Simulation summary

In the lab, SnS2 (P-3m1) shows a size of the birefringence of 0.69 (CdI2 type, single crystal, at 690 nm) and a refractive index of 2.72 (CdI2 type, single crystal, at 2100 nm, in the basal plane, 300 K, reflectivity). HSE06+D3, of the electrons alone, at long wavelengths predicts that 2H-SnS2 (space group P-3m1, no. 164) has a Δn of 0.386 and a real part of the refractive index of 2.606.
r2SCAN, of the electrons alone, at long wavelengths gives Rb2Sb4S7 (space group P21/c, no. 14) a Δn of 0.605 and a real part of the refractive index of 2.702.
HSE06, on the structure from r2SCAN+U, of the electrons alone, at long wavelengths predicts that alpha-Cu3V2O8 (space group P-1, no. 2) has a Δn of 0.232 and a real part of the refractive index of 2.090.
In experiments on BN (F-43m), the refractive index is 2.12 (cubic). In experiments on BN (hexagonal layered (hBN), P63/mmc), the size of the birefringence is 0.9 (single crystal, at 250 nm, optically negative, imaging spectroscopic ellipsometry). r2SCAN, of the electrons alone, at long wavelengths gives BN (space group F-43m) a Δn of 0.000 and a real part of the refractive index of 2.110.
r2SCAN, of the electrons alone, at long wavelengths gives Cu2MgGeSe4 (space group I-42m, no. 121) a Δn of 0.239 and a real part of the refractive index of 3.085.
HSEsol, of the electrons alone, at long wavelengths predicts that Rb2SnO2 (space group P212121, no. 19) has a Δn of 0.031 and a real part of the refractive index of 1.867.
r2SCANh, of the electrons alone, at long wavelengths predicts that HgZn2Se3 (space group Cc, no. 9) has a Δn of 0.031 and a real part of the refractive index of 2.684.
r2SCAN, of the electrons alone, at long wavelengths predicts that GeCl (space group R-3m, no. 166) has a Δn of 1.293 and a real part of the refractive index of 2.810.
HSE06, on the structure from r2SCAN, of the electrons alone, at long wavelengths predicts that Gd3InO6 (space group R-3, no. 148) has a Δn of 0.026 and a real part of the refractive index of 1.938.
r2SCANh, of the electrons alone, at long wavelengths gives DyAgSe2 (space group I41md) a Δn of 0.136 and a real part of the refractive index of 2.721.
r2SCANh, of the electrons alone, at long wavelengths predicts that In2BAs3O12 (space group P63/m, no. 176) has a Δn of 0.013 and a real part of the refractive index of 1.707.
Experiment gives Zn2TiO4 (Fd-3m) a refractive index of 2.17 (at 589 nm). r2SCANh, of the electrons alone, at long wavelengths predicts that Zn2TiO4 (space group P4322) has a Δn of 0.007 and a real part of the refractive index of 2.123.
HSE06, on the structure from r2SCAN, of the electrons alone, at long wavelengths predicts that ScMoO4 (space group Pbcn) has a Δn of 0.358 and a real part of the refractive index of 2.517.
HSE06, of the electrons alone, at long wavelengths predicts that CuNbO3 (space group C2/m, no. 12) has a Δn of 0.142 and a real part of the refractive index of 2.141.
HSE06, on the structure from r2SCAN+U, of the electrons alone, at long wavelengths predicts that MgMo2O5 (space group Cmcm, no. 63) has a Δn of 0.270 and a real part of the refractive index of 2.182.
r2SCAN, of the electrons alone, at long wavelengths predicts that perovskite DyGaO3 has a Δn of 0.034 and a real part of the refractive index of 2.051.
r2SCAN, of the electrons alone, at long wavelengths predicts that stannite CuZn2InS4 (space group I-42m, no. 121) has a Δn of 0.027 and a real part of the refractive index of 2.564.
r2SCAN, of the electrons alone, at long wavelengths gives NaBC4N4 (space group Fd-3m, no. 227) a Δn of 0.000 and a real part of the refractive index of 1.374.
r2SCAN0, of the electrons alone, at long wavelengths gives Ba2Sn3O8 (space group P21/m, no. 11) a Δn of 0.046 and a real part of the refractive index of 1.749.
r2SCAN0, of the electrons alone, at long wavelengths predicts that SrZn2O3 (space group Immm, no. 71) has a Δn of 0.030 and a real part of the refractive index of 1.913.
HSEsol, of the electrons alone, at long wavelengths predicts that MgCdTe2 (space group P-4m2, no. 115) has a Δn of 0.014 and a real part of the refractive index of 2.449.